Calculated properties

K2PbP4O12 (I-4) was studied in DFT-r2SCAN, where its volume equals 15 Å3/atom.
In$_{2}$Ge$_{3}$Te$_{3}$O$_{18}$ (R32, no. 155) was studied in DFT-r2SCAN, where its volume equals 12 Å3/atom.
Within DFT-r2SCAN, Ta2RuPdSn2 (P-4m2) is found to have a volume of 20 Å3/atom.
Within r2SCAN+rVV10, Sc2OsZn (Fm-3m) is found to have a volume of 17 Å3/atom.
Within DFT-r2SCAN, Sb$_{3}$O$_{4}$Cl (P2/c, no. 13) is found to have a volume of 18 Å3/atom.
Within r2SCAN+rVV10, CsAu4InS4 (P-421c) is found to have a volume of 28 Å3/atom.
BaSr$_{4}$O$_{5}$ (C2/m, no. 12) was studied in DFT-r2SCAN, where its volume equals 18 Å3/atom.
Experimentally, CdAs2O6 (P-31m) has a volume of 10.91 Å³/atom (293 K, diffraction). Within DFT-r2SCAN, CdAs$_{2}$O$_{6}$ (P$\bar{3}$1m, no. 162) is found to have a volume of 11 Å3/atom.